Simulation summary

formula & symmetry & system & method & remark & electron affinity [eV] & observed \\
\hline
In4AlGaSe6 & - & atomically thin sheet & GGA-PBE & doubtful & 4.14 & - \\
beta-InSe & P63/mmc & sheet, 1 layer & LDA & - & 4.73 & InSe (layered, R3m): electron affinity = 4.45 eV (few layers) \\
berndtite (tin disulfide) & #164 & atomically thin sheet, 2 layers & r2SCAN+rVV10 & - & 5.19 & SnS2 (P-3m1): electron affinity = 4.16 eV (single crystal, 300 K, slight surface contamination, possible band bending, XPS and IPES) \\
ordered Ga0.4Al0.6Sb & #8 & (010) surface plane, 4.4 Å film & GGA-PBE & - & 3.78 & - \\
In2BAs3 & #44 & (100) surface plane, 5.9 Å film & r²SCAN & - & 4.44 & - \\
Bi2O2Te (bismuth oxytelluride) & #139 & (101) surface plane, 11.4 Å film & r2SCAN+D4 & - & 3.29 & - \\
KI (potassium iodide) & - & film, in (001) orientation,, about 11 Å thick, with Cs for the outermost K & HSE06@PBE & - & 0.98 & - \\
ordered AlP0.5As0.5 & #160 & (11-20) surface plane, 5.9 Å film & LDA & - & 5.35 & - \\
CdSb (cadmium antimonide) & #61 & (010) surface plane, 8.2 Å film & PBE+D3(BJ) & - & 3.71 & - \\
Sc2GaN3 & P-3m1 & (10-10) surface, 10.8 Å film & GGA-PBEsol & - & 3.28 & - \\
alpha-molybdenum trichloride & - & atomically thin sheet, 2 layers & rev-vdW-DF2 & - & 5.07 & - \\
6R-lead iodide & - & atomically thin sheet, 1 layer & revPBE+D3(BJ) & - & 3.52 & - \\